FeRhPt (I4mm, #107), under +2.4% shear between [001] and [100] by PBEsol (remark: not the ground state) => magnetic moment 0.98 μB per atom
Sc5P4Se (Immm), on the lattice of Sc5As4Se by PBEsol => density of states within about 0.2 eV of the Fermi energy 0.197 states/eV per atom
Zr3O (P6322, #182) by SevenNet-l3i5 (machine-learned potential) => average volume per atom 18.2 Å^3/atom [experiment: Zr3O (R-3c): volume 17.83 Å³/atom (diffraction)]
PbSnGePAs (P1, #1) by r2SCAN => E_form 0.03 eV atom⁻¹
Pd2ScTe3 (P-3m1, #164) by PBEsol (remark: doubtful: the cell is unstable against strain in DFT) => c11 67.97 GPa, c12 82.37 GPa, c13 59.64 GPa, c33 63.88 GPa, c44 11.27 GPa
Ta7Pt6 (R-3m, #166) by HSE06 => calculated energy gap 0.00 eV
CsBrCl6 (C2/m, #12) by LDA (VWN) => calculated Eg (direct) 1.531 eV
CaRh3Si2 (P6/mmm, #191) by MS1 => average volume per atom 16.1 Å^3/atom
MoSe3 (Imma) by TASK => density of states within about 0.2 eV of the Fermi energy 0.641 states/eV per atom
W2MoCo (R-3m, #166) by EAM (force field) => G_VRH 52.18 GPa, E_VRH 141.9 GPa, c11 255.9 GPa, c12 133.7 GPa, c13 111.3 GPa, c33 293.5 GPa
CdHgSeTe (Pmm2, #25) by PET-OMat-S (machine-learned potential) => E_form -0.35 eV atom⁻¹
WSn2S6 (C2/m) by r²SCAN+rVV10 => mean Sn-site bond distance (CN = 6) 2.577 angstrom
VRuCo2 (P4/mmm, #123) by PBEsol => E_form -0.17 eV atom⁻¹
stannite Cu2CdGeSe4 (I-42m) by PBEsol+D3(BJ) => average volume per atom 22.0 Å^3/atom
BaPb (P-1, #2) by optPBE-vdW => density of states within about 0.2 eV of the Fermi energy 0.466 states/eV per atom
SrPd2SnP (I4mm, #107) by MS0 (remark: doubtful: it includes the strain energy of another functional's geometry) => E_form -0.77 eV atom⁻¹
FeIr4In3 (P4/mmm) by PBEsol (remark: doubtful) => magnetocrystalline anisotropy K per atom (K > 0 for an easy axis) 0.405 meV/atom, magneto-crystalline anisotropy energy (MAE) per volume (positive values favour an easy axis) 4.125 MJ/m³
Sc2S3 (Fddd, #70), uniaxially strained by -1.6% along [001] by LC-ωPBE => calculated energy gap 6.56 eV [experiment: unstrained Sc2S3 (Fddd): band gap 2.8 eV]
SrMgAuSi2 (I-4m2, #119) by PBEsol => average volume per atom 20.1 Å^3/atom
Ba4SbTe2Br (I4/mmm) by PBEsol => G_VRH 16.34 GPa, E_VRH 41.27 GPa, c11 75.78 GPa, c12 7.97 GPa, c13 8.10 GPa
UFe3B2 (P6/mmm, #191), (0001) biaxial strain, ε = +1.5% by PBEsol (remark: without LO-TO splitting) => highest Γ-point phonon frequency 691 1/cm
SrCaS2O8 (R-3), +0.8% uniaxial strain along [0001] by WC => direction-averaged hole mass mh (harmonic mean) 2.715 mₑ
TiPtO4 (C2/m, #12) by r²SCAN+D3(BJ) => calculated Eg (direct) 2.094 eV
C8H6Se2 (P21/c, #14) by PBE0 => calculated energy gap 3.82 eV
In2Al2SbAs3 (Cmmm, #65) by WC => density of states within about 0.2 eV of the Fermi energy 0.485 states/eV per atom
Au4SnGeSb2 (Imma, #74), Imma site ordering, fraction of unlike pairs = 46% by PET-MAD-S 1.6 (machine-learned potential) (remark: doubtful: it relaxed to a cell whose proportions differ from the given one's by over 8%) => E_form 0.08 eV atom⁻¹
Li2CN2 (I4/mmm, #139) by LDA => direction-averaged hole mass mh (harmonic mean) 1.042 mₑ
Fe5Co5PtNi (Imm2, #44), ε_biax = +1% in the (001) plane, all other strains zero by PBEsol => calculated energy gap 0.00 eV
PbSe (P63mc, #186) by r²SCAN+rVV10 => c33 21.86 GPa, c44 11.41 GPa, Hill-averaged Poisson ratio 0.286 [experiment: PbSe (Fm-3m): Poisson's ratio 0.29 (300 K, ultrasonic pulse-echo)]
Sc2CoAl4Ge2 (I4/mmm), -3.6% biaxial strain in the (100) plane by r2SCAN => density of states within about 0.2 eV of the Fermi energy 0.251 states/eV per atom, E_strain 36.77 meV/atom, half-trace of the in-plane stress tensor (compression negative) -10.47 GPa
HgInPS (R3m) by PET-OMat-S (machine-learned potential) => G_VRH 24.23 GPa, E_VRH 62.96 GPa, c11 86.26 GPa, c12 32.32 GPa, c13 32.34 GPa, c33 105.1 GPa
HfZrTaSe6 (R3, #146) by r2SCAN => calculated energy gap 0.00 eV